Simulation summary

Crystal; Symmetry; Case; Method; Remark; Result; experiment
hexagonal Mn3Ge; P63/mmc; Ni substituting for Ge, 1 in 6; DFT-r2SCAN; -; "density of states within about 0.4 eV of the Fermi level 0.725 states/eV per atom; spin polarisation near the Fermi level -35.84 %; net spin moment of the cell 62.66 μB; largest spin moment on one atom 3.646 μB"; -
Mg3Y2Co2; Cmmm; neutral yttrium vacancy defect (Vac_Y), 35 atoms per supercell; GAM; -; "density of states within about 0.4 eV of the Fermi level 0.843 states/eV per atom; spin polarisation near the Fermi level -29.70 %; net spin moment of the cell 8.694 μB; largest spin moment on one atom 1.550 μB"; -
Ta2NbVO10; Amm2; neutral O vacancy (site 4 of 6), 28-atom cell; r2SCAN+D3(BJ)-ATM; -; "net spin moment of the cell 2 μB; largest spin moment on one atom 0.750 μB"; -
Cd6S4SeTe; P3m1; neutral cadmium vacancy defect (Vac_Cd) (site 1 of 6), 36 atoms per supercell; DFT (LDA); doubtful: the moment doesn't fit the electron count, so bands are partly filled on this k-mesh; "net spin moment of the cell 1.036 μB; largest spin moment on one atom 0.235 μB"; -
La6ZrO12; R-3; neutral O interstitial, 38-atom cell, from the pure elements; DFT-r2SCAN; -; formation energy 0.17 eV; -
Ba2ZrRuO6; I4/mmm; substitutional fluorine on the oxygen site (F_O), 1 out of 18; PBEsol+DMFT; -; "largest lasting moment of a d shell in the paramagnet 1.728 μB; largest instantaneous moment of a d shell 2.071 μB"; -
BaMnS2O8; P321; -; DFT-HSE06; -; "theoretical widest gap near the Fermi level 6.353 eV; theoretical gap between filled and empty levels 6.353 eV; largest spin moment on one atom 4.479 μB"; -
Hf2PdAl3; P63/mmc; neutral hafnium vacancy defect (Vac_Hf), 36-atom supercell, referenced to the pure elements; DFT-PBEsol; -; formation energy 2.65 eV; -
TaW3S2Se6; Pmm2; -; r2SCAN+rVV10; -; "lattice constant a 3.309 Å; lattice constant b 12.86 Å; lattice constant c 5.733 Å"; -
HfTaSnSe6; P3m1; substitutional vanadium on the tantalum site, 1 out of 4; rev-vdW-DF2; -; substitution energy 0.07 eV; -
Nb3Rh; Fm-3m; (110) surface plane, 9.0 Å slab; DFT-PBEsol; -; work function 4.59 eV; -
sodium lutetium sulfide; R-3m; -; PET-OMAD-S (machine-learned potential); -; volume 21.2 Å³ per atom; volume = 21.69 Å³/atom (300 K, diffraction)
K3Ta2PbO9; P-3m1; neutral Ta interstitial, 30-atom cell, from the pure elements; DFT-PBEsol; -; formation energy -4.76 eV; -
ferroelectric lithium tantalate; -; substitutional indium on the tantalum site (In_Ta), 1 out of 8; DFT-HSE06; -; "theoretical widest gap near the Fermi level 3.304 eV; theoretical gap between filled and empty levels 1.183 eV; net spin moment of the cell 2 μB; largest spin moment on one atom 0.571 μB"; undoped LiTaO3 (R3c): band gap = 4.8 eV
HfGeSiN4; I212121; neutral germanium vacancy defect (Vac_Ge), 28-atom supercell, referenced to the pure elements; DFT-HSE06; doubtful: it includes the strain energy of another functional's geometry; formation energy 6.12 eV; -
Al2AsSb; I-42d; -; DFT-HSE06; -; "theoretical widest gap near the Fermi level 1.901 eV; theoretical gap between filled and empty levels 1.901 eV"; -
Zr2Ni2Ag; P4/mbm; substitutional aluminum on the nickel site (Al_Ni), 1 out of 12; DFT-PBEsol; -; substitution energy 0.47 eV; -
La2NiCu3Si4; P-4m2; Zn substituting for Cu (site 1 of 3), 1 in 9; DFT-PBEsol; -; density of states within about 0.4 eV of the Fermi level 0.352 states/eV per atom; -
chalcopyrite copper gallium diselenide; I-42d; substitutional niobium on the gallium site (Nb_Ga), 1 out of 10; DFT-PBEsol; -; substitution energy 1.41 eV; -
neptunium trichloride; P63/m; (0001) surface plane, 8.4 Å slab; DFT-HSE06; doubtful; theoretical band gap 3.48 eV; -
LaAuO3; P21/m; Zn substituting for Au, 1 in 6; DFT-r2SCAN; -; "net spin moment of the cell 1 μB; largest spin moment on one atom 0.238 μB"; -
ScTiIrCo; F-43m; Nb substituting for Ti, 1 in 8; DFT-r2SCAN; -; "density of states within about 0.4 eV of the Fermi level 0.436 states/eV per atom; spin polarisation near the Fermi level 58.08 %; net spin moment of the cell 8.966 μB; largest spin moment on one atom 1.549 μB"; -
PdNiIn4; Fmmm; neutral In interstitial, 24-atom cell, from the pure elements; DFT-HSE06; doubtful: it includes the strain energy of another functional's geometry; formation energy 1.58 eV; -
USeO5; P21/m; N substituting for O (site 1 of 3), 1 in 20; LDA+U; doubtful; theoretical widest gap near the Fermi level 1.776 eV; -
Cd2Hg3Zn3Te8; P-4; substitutional aluminum on the zinc site (Al_Zn) (site 2 of 2), 1 out of 6; GAM; doubtful; substitution energy 1.12 eV; -
Cs2RbMnO4; Imm2; (100) surface plane, 15.7 Å slab; r2SCAN+rVV10; -; ionization potential 3.06 eV; -
double perovskite strontium aluminum tantalate; -; substitutional sulfur on the oxygen site (S_O), 8.33% S-doped; r2SCAN0; -; "theoretical widest gap near the Fermi level 4.966 eV; theoretical gap between filled and empty levels 4.966 eV"; -
SrGaSiH; P3m1; substitutional tin on the gallium site (Sn_Ga), 1 out of 9; DFT (LDA); doubtful: it includes the strain energy of another functional's geometry; substitution energy 1.08 eV; -
Pt2GaSi; P21/m; -; DFT-PBEsol; -; volume 15.3 Å³ per atom; -
SrRuZnP; P4/nmm; (101) surface plane, 11.1 Å slab; HSEsol+SOC; doubtful: it includes the strain energy of another functional's geometry; surface energy 0.89 J/m²; -
β-calcium nitride; -; substitutional zinc on the calcium site (Zn_Ca), 1 out of 18; DFT-r2SCAN; -; "theoretical widest gap near the Fermi level 1.232 eV; theoretical gap between filled and empty levels 1.232 eV"; undoped Ca3N2 (α, anti-bixbyite, Ia-3): band gap = 1.55 eV
CoPt6In; Pmmm; Pd substituting for Co, 1 in 4; BEEF-vdW; -; "density of states within about 0.4 eV of the Fermi level 1.004 states/eV per atom; spin polarisation near the Fermi level -5.74 %; net spin moment of the cell 2.774 μB; largest spin moment on one atom 2.102 μB"; -